{"compound": "orthorhombic BiSeI", "space_group": "Pnma, orthorhombic", "experiment": "optical gap = 1.28 eV (optical absorption)", "method": "BLYP", "remark": "it relaxed far from the starting structure", "computed band gap [eV]": 1.57}
{"compound": "orthorhombic LaInO3", "system": "single point on the r2SCAN geometry", "method": "an optimally tuned hybrid with spin-orbit coupling", "computed band gap [eV]": 4.80}
{"compound": "CsCuS6", "space_group": "P-1", "system": "on the r2SCAN+rVV10 structure", "experiment": "band gap = 2.2 eV", "method": "r²SCANh", "computed band gap [eV]": 1.68}
{"compound": "melilite-type Sr2CdGe2OS6", "system": "single point on the r2SCAN geometry", "experiment": "band gap = 3.13 eV (powder, 295 K, diffuse reflectance)", "method": "DD-r²SCANH with spin-orbit coupling", "computed band gap [eV]": 4.41}
{"compound": "monoclinic NiP2", "space_group": "C2/c", "experiment": "band gap = 0.5 eV (monoclinic, polycrystal, thermal gap extrapolated to 0 K, resistivity vs temperature)", "method": "r²SCANh", "computed band gap [eV]": 1.13}
{"compound": "monoclinic Cs2SnP2Se6", "space_group": "P21/c, monoclinic", "system": "geometry from r2SCAN plus rVV10 nonlocal correlation", "experiment": "band gap = 2.06 eV (monoclinic)", "method": "B3LYP", "remark": "it relaxed far from the starting structure", "computed band gap [eV]": 3.10}
{"compound": "Ba4Ge3S9Cl2", "space_group": "P63", "experiment": "band gap = 2.91 eV (hexagonal)", "method": "SCAN", "computed band gap [eV]": 2.96}
{"compound": "K3CdB5O10", "space_group": "P21/c", "system": "on the r2SCAN structure", "method": "LAK", "computed band gap [eV]": 4.33}
{"compound": "ZrSe3", "space_group": "P21/m", "system": "on the r2SCAN+rVV10 structure", "experiment": "optical gap = 1.25 eV (ZrSe3 type)", "method": "B3LYP", "computed band gap [eV]": 1.46}
{"compound": "orthorhombic BaLa2In2Se7", "space_group": "Pbam, orthorhombic", "system": "geometry from r2SCAN plus rVV10 nonlocal correlation", "method": "HISS", "computed band gap [eV]": 1.86}
{"compound": "Sr5Nb4O15", "space_group": "P-3c1", "experiment": "optical gap = 4.04 eV (at an unstated temperature, from the onset of diffuse reflectance, on a powder)", "method": "revPBE+D3", "computed band gap [eV]": 3.02}
{"compound": "monoclinic Li2MoO3(TeO3)", "space_group": "P21/c, monoclinic", "system": "single point on the r2SCAN geometry", "method": "HSE06 with spin-orbit coupling", "computed band gap [eV]": 4.23}